Computed values

## orthorhombic CsRb3Co2O4 (Amm2, No. 38)
DFT-HSE06 results
atomic volume: 24.6 Å^3/atom

## orthorhombic PtSi (Pnma)
r2SCAN+SOC results
atomic volume: 15.0 Å^3/atom
experimental value: volume 14.95 Å³/atom (diffraction)

## tetragonal CuGa3Bi2Se2 (P-4m2, No. 115)
vdW-DF3-opt1 results
atomic volume: 26.6 Å^3/atom

## orthorhombic BaCaHgF6 (Imm2, No. 44)
DFT-PBEsol results
atomic volume: 15.5 Å^3/atom

## orthorhombic Zr4CN (Cmmm, No. 65)
optB86b-vdW results
atomic volume: 16.4 Å^3/atom

## Sc6AlSnC2 (Fm-3m)
PET-OMAD-S (machine-learned potential) results
atomic volume: 17.9 Å^3/atom

## orthorhombic MgAu3B (Amm2, No. 38)
DFT-r2SCAN results
atomic volume: 16.6 Å^3/atom

## Sn7Ge3PbSi (P3m1)
DFT-HSE06 results
atomic volume: 31.1 Å^3/atom

## Cs2FeCdC6N6 (Fm-3m), at 2 GPa
LAK results
atomic volume: 19.1 Å^3/atom

## NiAu2Zn (I-4m2)
HSEsol results
atomic volume: 14.4 Å^3/atom

## tetragonal BaSb2O6 (barium antimonate) (P4/mmm, No. 123), (001)-plane biaxial strain: +1%
DFT-PBEsol results
atomic volume: 14.3 Å^3/atom
experimental value: unstrained BaSb2O6 (P-31m): volume 15.59 Å³/atom (294 K, diffraction)

## hexagonal PuCl3 (plutonium trichloride) (P63/m, No. 176), (0001)-plane biaxial strain: +3%
DFT-PBEsol results
atomic volume: 24.7 Å^3/atom
experimental value: unstrained PuCl3 (P63/m): volume 24.99 Å³/atom (diffraction)

## Ni4Al3Ge (Im-3m)
r2SCAN+rVV10 results
atomic volume: 11.7 Å^3/atom

## rhombohedral SrNiF6 (R-3, No. 148)
DFT-r2SCAN results
atomic volume: 13.4 Å^3/atom
experimental value: SrNiF6 (R-3m): volume 12.02 Å³/atom (diffraction)

## Cd6HfO8 (Fm-3m)
DFT-HSE06 results
atomic volume: 13.8 Å^3/atom

## orthorhombic NbNiSi (Imma, No. 74)
DFT-HSE06 results
atomic volume: 12.9 Å^3/atom

## tetragonal Zr2Ta2Cu (I4/mmm, No. 139)
PET-OMAD-S (machine-learned potential) results
atomic volume: 18.2 Å^3/atom

## EuScZn4 (Pmmm)
DFT-PBEsol results
atomic volume: 18.3 Å^3/atom

## trigonal LaAgSeS (P3m1, No. 156)
AM05 results
atomic volume: 26.1 Å^3/atom

## Cd5S3Te2 (C2)
DFT-PBEsol results
atomic volume: 28.1 Å^3/atom

## HfZrO2 (P321)
LAK results
atomic volume: 13.0 Å^3/atom

## orthorhombic MoCoPt2 (Cmcm, No. 63)
EAM (force field) results
atomic volume: 14.3 Å^3/atom

## Al3PBi2 (P3m1)
vdW-DF3-opt1 results
atomic volume: 27.8 Å^3/atom

## Ti2AlN MAX phase
DFT-r2SCAN results
atomic volume: 13.1 Å^3/atom

## orthorhombic Ti2MoSn (Ama2, No. 40)
MACE-MPA-0 (machine-learned potential) results
atomic volume: 17.1 Å^3/atom

## tetragonal ZnInGaTe4 (I-4, No. 82)
DFT-HSE06 results
atomic volume: 32.5 Å^3/atom

## hexagonal MgV4GaC2 (P-6m2, No. 187)
r2SCAN+SOC results
atomic volume: 12.5 Å^3/atom

## cubic AlPdNiIn (F-43m, No. 216)
HSEsol results
atomic volume: 14.4 Å^3/atom

## monoclinic Mg2Zn3CdSe2Te4 (C2, No. 5)
PET-OMat-S (machine-learned potential) results
atomic volume: 29.9 Å^3/atom

## MoWO6 (P-1)
BEEF-vdW results
atomic volume: 14.1 Å^3/atom

## orthorhombic BeCd2SeTe2 (Imm2, No. 44)
DFT-PBEsol results
atomic volume: 27.7 Å^3/atom

## monoclinic Zr2GaC (C2/m, No. 12)
DFT-r2SCAN results
atomic volume: 16.9 Å^3/atom